When YMg (Pm-3m) is measured, the volume is 27.37 Å³/atom (diffraction). At the GGA-PBEsol level, B2 YMg in Pm-3m shows an average volume per atom of 27 A^3/atom.